First-principles data

When undoped BN (cubic (zincblende), F-43m) is measured, the band gap is 6.0 eV (indirect). A Pt atom occupying a B lattice site (Pt_B) in cubic BN (site fraction 1/27) was studied in HSE06 hybrid DFT, where its theoretical widest gap near the Fermi level equals 1.800 eV, its theoretical gap between filled and empty levels equals 1.052 eV and its net spin moment of the cell equals 3 μB.

Within HSE06 hybrid DFT, Se substituting for O (next to 1 Ge and 1 Hf) in Sr3HfGe2O9 (P-3m1) (1 in 27) is found to have a theoretical widest gap near the Fermi level of 3.589 eV and a theoretical gap between filled and empty levels of 3.589 eV.

Within DD-r²SCANH, a neutral Ca interstitial in CaH2O2 (P-3m1) (70-atom cell) (remark: doubtful: a hybrid seldom loses a moment, so this one has probably kept a false state from its start) is found to have a theoretical widest gap near the Fermi level of 6.899 eV, a net spin moment of the cell of 0.000 μB and a largest spin moment on one atom of 0.000 μB.

A Ga atom occupying a Mg lattice site (Ga_Mg) in MgLa2SiO6 (R-3, #148) (site fraction 1/7) was studied in MS1, where its theoretical widest gap near the Fermi level equals 4.202 eV and its theoretical gap between filled and empty levels equals 0.000 eV.

Experimentally, undoped V2O5 (Pmmn) has a band gap of 2.23 eV. Within HSE06 hybrid DFT, an Y atom occupying a vanadium lattice site (Y_V) in orthorhombic V2O5 (Pmmn, #59) (site fraction 1/8) (remark: doubtful: it relaxed to a cell whose proportions differ from the given one's by over 8%) is found to have a theoretical widest gap near the Fermi level of 3.214 eV, a theoretical gap between filled and empty levels of 3.214 eV, a net spin moment of the cell of 2 μB and a largest spin moment on one atom of 1.472 μB.

Within r²SCAN+rVV10, a Hg atom occupying a Tl lattice site (Hg_Tl) in Tl2SnF2Cl4 (C2/m, #12) (site fraction 1/8) is found to have a theoretical widest gap near the Fermi level of 1.682 eV and a theoretical gap between filled and empty levels of 0.534 eV.

Within DFT (PBEsol), a neutral Pb vacancy (V_Pb) (site 3 of 3) in Pb6CdTe7 (I4/mmm, #139) (supercell of 28 atoms) (remark: doubtful: the moment doesn't fit the electron count, so bands are partly filled on this k-mesh) is found to have a theoretical widest gap near the Fermi level of 0.445 eV and a theoretical gap between filled and empty levels of 0.000 eV.

Within HSE06 hybrid DFT, SrMgH4 (Cmc2_1, #36) is found to have a theoretical widest gap near the Fermi level of 3.713 eV and a theoretical gap between filled and empty levels of 3.713 eV.

A Bi atom occupying a Si lattice site (Bi_Si) in wurtz-stannite MgCu2SiSe4 (site fraction 1/4) was studied in r²SCAN+rVV10, where its theoretical widest gap near the Fermi level equals 1.212 eV and its theoretical gap between filled and empty levels equals 0.017 eV.

Measurements on NiTa2O6 (P42/mnm) find an ordered moment of 1.6 μB (for Ni, 1.5 K, neutron powder diffraction). Within DD-RSH-CAM, NiTa2O6 (P4_2/mnm, #136) is found to have a theoretical widest gap near the Fermi level of 5.107 eV, a theoretical gap between filled and empty levels of 5.107 eV and a largest spin moment on one atom of 1.851 μB.

A Ge atom occupying an I lattice site (Ge_I) in KIO2F2 (Pca2_1, #29) (site fraction 1/4) was studied in ωB97X (remark: doubtful), where its theoretical widest gap near the Fermi level equals 6.681 eV.

Within HSE06 hybrid DFT, a B atom occupying a C lattice site (B_C) in spinel Rb2HgC4N4 (site fraction 1/16) is found to have a theoretical widest gap near the Fermi level of 4.238 eV, a theoretical gap between filled and empty levels of 1.899 eV, a net spin moment of the cell of 1 μB and a largest spin moment on one atom of 0.130 μB.

Within HSE06 hybrid DFT, a neutral Cd vacancy (V_Cd) (site 3 of 3) in Cd3Hg4ZnTe8 (Pm, #6) (supercell of 32 atoms) is found to have a theoretical widest gap near the Fermi level of 0.653 eV and a theoretical gap between filled and empty levels of 0.000 eV.

Measurements on La2Sn2O7 (Fd-3m) find a band gap of 4.3 eV (pyrochlore). Within DD-r²SCANH, La2Sn2O7 pyrochlore is found to have a theoretical widest gap near the Fermi level of 5.572 eV and a theoretical gap between filled and empty levels of 5.572 eV.

Pb4Sn4S7Se (Pm, #6) was studied in HSE06 hybrid DFT, where its theoretical widest gap near the Fermi level equals 0.240 eV and its theoretical gap between filled and empty levels equals 0.240 eV.

An As atom occupying a Te lattice site (As_Te) (next to 6 Pb) in PbSnSeTe (R-3m, #166) (site fraction 1/8) was studied in HSE06 hybrid DFT, where its theoretical widest gap near the Fermi level equals 0.251 eV and its theoretical gap between filled and empty levels equals 0.000 eV.